Computed values

Task: estimate the MACE-MPA-0+D3(BJ) (machine-learned potential) result for strontium titanate (SrTiO3) in P6_3/mmc, hexagonal (+1% uniaxial deformation along [1-100]).
Answer: average volume per atom 12.4 Å^3/atom
Experiment gives unstrained SrTiO3 (Pm-3m) a volume of 11.85 Å³/atom (diffraction).

Q: What does PBE+D3(BJ) give for GeSiCSn in P3m1 (+1.2% uniaxial strain along [0001])?
A: The average volume per atom is 18.8 Å^3/atom.

Task: estimate the PET-OMAD-S (machine-learned potential) result for Sc2AlN3 in P-3m1.
Answer: average volume per atom 10.2 Å^3/atom

Q: What does rigid-ion Morse (force field) give for ordered Ge0.75Si0.25O2 in P2/m, monoclinic?
A: The average volume per atom is 9.1 Å^3/atom.

Q: What does PBEsol give for CdZnTe2 in P3m1?
A: The average volume per atom is 31.0 Å^3/atom.

Q: What does PBEsol give for B2PN in P-4m2?
A: The average volume per atom is 8.6 Å^3/atom.

Task: estimate the PBE result for Ca1 O6 Sr1 Zr2 in Imm2, orthorhombic.
Answer: average volume per atom 13.9 Å^3/atom

Task: estimate the PBEsol result for Cl6 K1 Li1 W1 in F-43m, cubic.
Answer: average volume per atom 24.1 Å^3/atom

Q: What does PBEsol give for cubic perovskite barium stannate (+0.5% uniaxial deformation along [111])?
A: The average volume per atom is 14.1 Å^3/atom.
In experiments on unstrained BaSnO3 (Pm-3m), the volume is 13.87 Å³/atom (diffraction).

Q: What does optB88-vdW give for Cs1 I6 Rb1 Sn1 in F-43m, cubic?
A: The average volume per atom is 43.5 Å^3/atom.

Task: estimate the r2SCAN result for N2 Nb1 V1 in P3m1, trigonal (P = 10 GPa).
Answer: average volume per atom 11.0 Å^3/atom

Q: What does PBEsol give for Al2 As3 Ga4 P3 in P3m1, trigonal (-1% uniaxial deformation along [11-20])?
A: The average volume per atom is 21.3 Å^3/atom.

Q: What does PET-OMat-S (machine-learned potential) give for ordered Al0.75In0.25N in P6_3mc, hexagonal (+3% equibiaxial strain in (0001))?
A: The average volume per atom is 12.3 Å^3/atom.

Q: What does PET-MAD-S 1.6 (machine-learned potential) give for Bi1 Pt1 Sb1 in R3, rhombohedral?
A: The average volume per atom is 24.4 Å^3/atom.

Q: What does SevenNet-l3i5 (machine-learned potential) give for B2 TiRu in Pm-3m (-1.6% biaxial strain in the (110) plane)?
A: The average volume per atom is 14.5 Å^3/atom.
Measurements on unstrained TiRu (Pm-3m) find a volume of 14.47 Å³/atom (diffraction).

Q: What does MACE-MPA-0 (machine-learned potential) give for Hf2 Mg1 O5 in Cmcm, orthorhombic (P = 2.5 GPa)?
A: The average volume per atom is 13.3 Å^3/atom.

Task: estimate the vdW-DF-cx result for Bi1 Sb1 Se3 in R3m, rhombohedral.
Answer: average volume per atom 26.7 Å^3/atom

Task: estimate the PBEsol result for S1 Se3 Te2 Zn6 in P3m1, trigonal.
Answer: average volume per atom 23.7 Å^3/atom

Task: estimate the PET-OMAD-S (machine-learned potential) result for N2 Nb1 Zr1 in I4_1/amd, tetragonal (+1% equibiaxial strain in (001)).
Answer: average volume per atom 11.3 Å^3/atom

Q: What does PBE give for orthorhombic SrSnO3 in Pnma?
A: The average volume per atom is 13.8 Å^3/atom.
As measured, SrSnO3 (Pnma) has a volume of 13.07 Å³/atom (diffraction).

Task: estimate the SevenNet-0 (machine-learned potential) result for Au1 Cd1 Ce4 Cu2 in Pmmm, orthorhombic.
Answer: average volume per atom 23.0 Å^3/atom

Q: What does PET-OMat-S (machine-learned potential) give for ordered Ga0.875Al0.125N in P3m1, trigonal?
A: The average volume per atom is 11.6 Å^3/atom.

Q: What does r2SCAN give for ordered Sn0.5Si0.5O2 in R-3m, rhombohedral?
A: The average volume per atom is 22.3 Å^3/atom.

Task: estimate the PET-OMat-S (machine-learned potential) result for Al1 As1 In1 P1 in R3m, rhombohedral.
Answer: average volume per atom 24.9 Å^3/atom

Q: What does PET-MAD-S 1.6 (machine-learned potential) give for Li5 Sn7 in I4mm, tetragonal?
A: The average volume per atom is 22.6 Å^3/atom.

Task: estimate the PBEsol result for FeAuNi2 in Pmma.
Answer: average volume per atom 12.4 Å^3/atom

Task: estimate the PBE result for ordered Cd0.6Zn0.4O in R-3m, rhombohedral.
Answer: average volume per atom 12.1 Å^3/atom

Q: What does PBEsol give for Al3 Ga2 In1 P6 in Cm, monoclinic?
A: The average volume per atom is 21.1 Å^3/atom.

Q: What does PBE+D3(BJ) give for Mo1 Re1 Te4 in P-6m2, hexagonal?
A: The average volume per atom is 24.2 Å^3/atom.

Q: What does PBE give for Li2PtC2 in P-3m1 (+1% uniaxial strain along [11-20])?
A: The average volume per atom is 13.7 Å^3/atom.

Task: estimate the PET-OMat-S (machine-learned potential) result for silver chloride (AgCl) in P6_3mc, hexagonal.
Answer: average volume per atom 27.6 Å^3/atom
Experimentally, AgCl (Fm-3m) has a volume of 21.33 Å³/atom (diffraction).

Q: What does PBE give for iron metagermanate (FeGeO3) in C2/c, monoclinic (-1.5% equibiaxial strain in (001))?
A: The average volume per atom is 11.8 Å^3/atom.
Measurements on unstrained FeGeO3 (C2/c) find a volume of 11.41 Å³/atom (diffraction).